Calculated properties

* Ba2AgBiO6 (C2/m): DFT-r2SCAN B0 78 GPa
* Y4RuCu2Zn (R-3m): DFT-r2SCAN B0 81 GPa
* LaB₃O₆ (lanthanum metaborate) (C2/c): DFT-r2SCAN B0 128 GPa
* Ti₂CuSi₄ (Cmcm): DFT-r2SCAN B0 140 GPa
* Ba₃Pd₄As₄ (C2/m): DFT-r2SCAN B0 72 GPa
* ordered InSb₀.₅P₀.₅ (I-42d): r2SCAN+rVV10 B0 57 GPa
* Ba₂Mg₆Au₃ (P-62m): DFT-r2SCAN B0 40 GPa
* La4CoRu (P21/c): DFT-r2SCAN B0 45 GPa
* ScZr₂AlC (P4/mmm): DFT-r2SCAN B0 131 GPa
* Hf4NiAs (I422): DFT-r2SCAN B0 143 GPa
* Sr₇H₁₂Br₂ (P-6): DFT-r2SCAN B0 39 GPa
* CaAg₄Al₈ (I4/mmm): DFT-r2SCAN B0 90 GPa
* Sc₁₀As₃Se₃ (P-62m): DFT-r2SCAN B0 91 GPa
* Ba₂Cu₂USe₅ (C2/m): r2SCAN+rVV10 B0 51 GPa
* sperrylite (platinum diarsenide): DFT-r2SCAN B0 153 GPa [lab value: bulk modulus = 220 GPa (high-pressure equation of state)]
* Ca2ZnIn2 (Amm2): DFT-r2SCAN B0 40 GPa